Computed values

According to LDA (VWN), MoSe2 (P2_1/m, monoclinic) has a calculated band gap of 0.00 eV. When MoSe2 (P63/mmc) is measured, the band gap is 1.09 eV (indirect).
According to optB86b-vdW, K2TaVO6 (P4/mmm) (at 10 GPa) (remark: doubtful: the gap is so narrow that the bands may be crossed or inverted) has a calculated band gap of 0.09 eV.
According to rigid-ion Morse (force field), polar orthorhombic ZrO2 (uniaxially strained by +1.2% along [100]) has a volume of 11.5 Å³/atom. As measured, unstrained ZrO2 (Pca21) has a volume of 11.28 Å³/atom (diffraction).
At the PBE level, ordered Ta0.5Nb0.5C (P-6, hexagonal) (under 2 GPa) shows a density of states within about 0.4 eV of the Fermi level of 0.577 states/eV per atom.
According to r2SCAN+D3(BJ), Al3P2As (Cm) (remark: doubtful: it includes the strain energy of another functional's geometry) has a formation energy of -0.68 eV/atom.
At the PBE level, ordered CdSe0.5Te0.5 (P-6m2, hexagonal) shows a volume of 26.6 Å³/atom.
According to PBE, NbReP (Pnma, orthorhombic) has a formation energy of -0.55 eV/atom.
According to LDA, CsKCr4As4 (C2/m, monoclinic) (remark: doubtful: it includes the strain energy of another functional's geometry) has a formation energy of -0.21 eV/atom.
At the optB88-vdW level, beta-HgS (F-43m, cubic) (fixed CdS cell) shows a longitudinal speed of sound in a polycrystal of 3.210 km/s, a transverse speed of sound in a polycrystal of 1.162 km/s and an elastic Debye temperature of 132.3 K. Experimentally, unstrained HgS (cinnabar, P3121) has a longitudinal speed of sound of 2.4 km/s and a transverse speed of sound of 1.27 km/s. Experimentally, unstrained HgS (phase not stated) has a Debye temperature of 152 K (calorimetric, extrapolated to 0 K).
At the PBE+D3(BJ) level, Zr2TiMoSe8 (P2/m, monoclinic) (uniaxially strained by -3% along [010]) shows an energy relative to the unstrained cell of 6.587 meV/atom and a uniaxial stress, positive in tension of -3.276 GPa.
According to LDA, a freestanding sheet of ordered In0.5Ga0.5Se (uniaxial strain εxx = +2%, x ∥ shortest lattice vector) has an energy relative to the unstrained cell of 2.400 meV/atom and a uniaxial stress, positive in tension of 1.186 N/m.
According to PBE+D3(BJ), ordered Ga2S1.5Se1.5 (P2/m, monoclinic) has a volume of 20.5 Å³/atom.
At the SevenNet-l3i5+D3(BJ) (machine-learned potential) level, Ta2O5 (Cmmm, orthorhombic) shows a volume of 14.0 Å³/atom. Measurements on Ta2O5 (Pmmm) find a volume of 12.73 Å³/atom (diffraction).
At the PET-OMat-S (machine-learned potential) level, V3As2Se3 (P-62m) (remark: not the ground state) shows a formation energy of -0.23 eV/atom.
According to RPBE, ordered Sc0.5In0.5N (P4/mmm, tetragonal) has a formation energy of -0.56 eV/atom.
According to r2SCAN, Zr3Ti4N7 (Immm, orthorhombic) (biaxial ε∥ = -3%, (100) plane) has a calculated band gap of 0.00 eV.
At the rev-vdW-DF2 level, WHfSe4 (P3m1, trigonal) shows a density of states within about 0.2 eV of the Fermi level of 0.303 states/eV per atom.
According to PBEsol, CsBMo2O8 (P-3m1, trigonal) (remark: doubtful) has a hole mass (harmonic mean over directions) of 2.193 m_e.
According to LDA, Al7PAs5Sb (R3m, rhombohedral) has a volume of 22.8 Å³/atom.
According to GW (G₀W₀@PBE), ordered GeS0.5Se0.5 (Pmn2_1, orthorhombic) has a calculated smallest direct gap of 1.450 eV. As measured, GeS0.5Se0.5 (alloy, Pnma) has a smallest direct gap of 1.38 eV (polarised absorption and photoreflectance).
At the PBEsol level, WSe3 (Pm-3m, cubic) shows a volume of 29.2 Å³/atom.
At the PBE level, GdV2Ge2 (I4/mmm, tetragonal) shows a density of states within about 0.2 eV of the Fermi level of 0.421 states/eV per atom, a spin polarisation near the Fermi level of 7.85 % and a largest spin moment on one atom of 6.826 μB.
At the PBEsol level, GaVS2Se2 (Pm, monoclinic) shows a magnetic moment of 0.04 μB/atom.
At the r2SCAN level, GeSi5 (Pmma) (-2.4% uniaxial strain along [010]) shows a volume of 20.2 Å³/atom.
At the PBEsol level, ordered GaP0.5Sb0.5 (P-4m2, tetragonal) shows a bulk modulus of 65 GPa.
According to PBE, a freestanding sheet of ordered WSe1.5S0.5 (in-plane εxx = εyy = +2.4%) has a hole mass (harmonic mean over directions) of 2.151 m_e, an energy relative to the unstrained cell of 15.68 meV/atom and a mean in-plane stress, positive in tension of 3.265 N/m.
According to PBEsol, willemite-II Si3N4 (-4.5% (110) biaxial strain, out-of-plane dimension fixed) (remark: doubtful) has a hole mass (harmonic mean over directions) of 1.225 m_e.
According to GLLB-SC, ordered Sn0.25Si0.75C (P3m1, trigonal) (biaxial ε∥ = +3%, (0001) plane) has a calculated band gap of 2.38 eV.
According to PBE, YScV2O6 (P-3m1, trigonal) has a density of 4.591 g/cm³, a mean distance to the nearest neighbour of 2.023 Å, a lattice constant a of 3.363 Å, a lattice constant c of 12.25 Å and a mean distance from the V site to its 5 nearest neighbours of 1.970 Å.
According to PET-MAD-S 1.6 (machine-learned potential), ZrNiAl (P-62m, hexagonal) has a volume of 15.9 Å³/atom.
At the AM05 level, Li2SrTa2S7 (I4/mmm, tetragonal) (remark: doubtful: it includes the strain energy of another functional's geometry) shows a formation energy of -1.13 eV/atom.
At the SevenNet-0 (machine-learned potential) level, rutile FeF2 (P42/mnm) (+1% uniaxial strain along [001], other dimensions held) shows a lowest optical phonon at the zone centre (negative if imaginary) of 86.78 cm⁻¹.